Simulation summary

- CaSn$_{2}$Te$_{3}$ (space group P$\bar{3}$m1, no. 164): DFT (LDA) theoretical direct band gap 0.560 eV
- C3H5N9 (space group P-1), at 4.5 GPa: rVV10 theoretical direct band gap 2.878 eV
- CuAl$_{3}$In$_{2}$Se$_{8}$ (space group P$\bar{4}$, no. 81): evGW0@r²SCAN theoretical direct band gap 1.587 eV, optical transition energy (median) 6.176 eV
- Ba$_{2}$AlTaO$_{6}$ (space group Fm$\bar{3}$m, no. 225): DFT (LDA) theoretical direct band gap 3.570 eV
- anticotunnite Li$_{2}$O, under an applied pressure of 4 GPa: MVS theoretical direct band gap 7.786 eV
- InGa$_{3}$Al$_{2}$As$_{2}$Sb$_{4}$ (space group P1, no. 1), +1% strain applied along the [010] axis: HSE12 theoretical direct band gap 1.171 eV
- SrPb$_{2}$SnTe$_{3}$S (space group Pm, no. 6): mTASK theoretical direct band gap 1.577 eV
- CsCl-type CdO, under an applied pressure of 12 GPa: M06-SX (remark: doubtful) theoretical direct band gap 1.699 eV; vs experimental value: CdO (Fm-3m) at ambient pressure: smallest direct gap = 2.3 eV (approximate)
- La$_{2}$Nb$_{2}$SiO$_{9}$ (space group C2/m, no. 12): DFT-HSE06 theoretical direct band gap 1.311 eV
- Cs$_{2}$AuCuTe$_{2}$ (space group C2/m, no. 12), cell parameters taken from Rb$_{2}$AuCuTe$_{2}$: DFT-HSE06 theoretical direct band gap 2.277 eV
- CsAlS$_{2}$ (space group C2/c, no. 15), cell parameters taken from CsAlSe$_{2}$: RS-DDH theoretical direct band gap 5.216 eV
- C$_{38}$H$_{22}$ (space group P2$_{1}$/c, no. 14), under an applied pressure of 0.5 GPa: DD-r²SCANH theoretical direct band gap 2.409 eV
- Pb3HgS4 (space group Pmm2): HSEsol theoretical direct band gap 0.815 eV
- Be$_{2}$Mg$_{3}$Se$_{2}$Te$_{3}$ (space group R3m, no. 160), (0001) biaxial strain, ε$_{∥}$ = +2%, ε$_{⊥}$ = 0: B3LYP theoretical direct band gap 2.751 eV
- ScNbO4 (space group I41/a): BLYP theoretical direct band gap 3.627 eV; vs experimental value: ScNbO4 (P2/c): optical gap = 4.8 eV (from a fit with excitons, not a Tauc plot, at room temperature, by diffuse reflectance, on a powder)
- ZnGeF$_{6}$ (space group P$\bar{3}$1c, no. 163): AM05 theoretical direct band gap 4.530 eV